DFT results

Q: What does r2SCAN+rVV10 give for Ba6IrSb2 (P21/c)?
A: The volume is 43.8 Å³/atom.

Q: What does DFT (r2SCAN) give for YSc₂In₃ (P4/mmm)?
A: The volume is 23.6 Å³/atom.

Q: What does DFT (r2SCAN) give for MnNi₁₅As₄ (P4/mmm)?
A: The volume is 11.3 Å³/atom.

Q: What does DFT (r2SCAN) give for Na₂Li₂PaSe₄ (C2/m)?
A: The volume is 24.6 Å³/atom.

Measurements on BaCaVO(PO4)2 (P21/c) find a volume of 13.03 Å³/atom (diffraction).
Q: What does r2SCAN+U give for BaCaVO(PO₄)₂ (P2₁/c)?
A: The volume is 13.1 Å³/atom.

Q: What does r2SCAN+rVV10 give for cubic Cs₂SnBr₆?
A: The volume is 34.8 Å³/atom.

Task: estimate the DFT (r2SCAN) result for SrAcON (P4/mmm).
Answer: volume 19.4 Å³/atom

Q: What does DFT (r2SCAN) give for Ti₄SnC₃ (P6₃/mmc)?
A: The volume is 12.5 Å³/atom.

Q: What does DFT (r2SCAN) give for SrCuScS3 (P21/m)?
A: The volume is 20.8 Å³/atom.

Task: estimate the DFT (r2SCAN) result for NdMnPO (P4/nmm).
Answer: volume 17.5 Å³/atom

Task: estimate the DFT (r2SCAN) result for NiPdTe3 (Pm).
Answer: volume 23.6 Å³/atom

Q: What does DFT (r2SCAN) give for BaNi2Ge (Pmmn)?
A: The volume is 20.5 Å³/atom.

Q: What does r2SCAN+rVV10 give for RbOsCl6 (R-3m)?
A: The volume is 26.8 Å³/atom.

Task: estimate the r2SCAN+U+rVV10 result for Rb₂Mn₂InCl₇ (I4/mmm).
Answer: volume 27.1 Å³/atom

Task: estimate the r2SCAN+rVV10 result for PdTe₂Se₄I₂ (P-1).
Answer: volume 31.1 Å³/atom

Task: estimate the r2SCAN+rVV10 result for ordered Sr₂.₅Ca₂.₅Bi₃ (Amm2).
Answer: volume 34.7 Å³/atom

Task: estimate the DFT (r2SCAN) result for Ni3RhPt12 (P4/mmm).
Answer: volume 14.5 Å³/atom

Task: estimate the DFT (r2SCAN) result for SrRh₆Ge₄ (P-6m2).
Answer: volume 15.7 Å³/atom

Q: What does DFT (r2SCAN) give for Sr₇Pd₂Ag₂ (Imm2)?
A: The volume is 34.8 Å³/atom.

Task: estimate the DFT (r2SCAN) result for LaPd₄Au (Cmmm).
Answer: volume 18.9 Å³/atom

Task: estimate the DFT (r2SCAN) result for Hf₂Al (I4/mcm).
Answer: volume 20.2 Å³/atom

Task: estimate the r2SCAN+rVV10 result for KTl₂TcI₈ (P2/m).
Answer: volume 39.6 Å³/atom

Experiment gives Ti3Pt5 (Ibam) a volume of 15.21 Å³/atom (diffraction).
Task: estimate the DFT (r2SCAN) result for Ti₃Pt₅ (Fmmm).
Answer: volume 15.3 Å³/atom

Q: What does r2SCAN+rVV10 give for ScCr₂Te₄ (C2/m)?
A: The volume is 26.2 Å³/atom.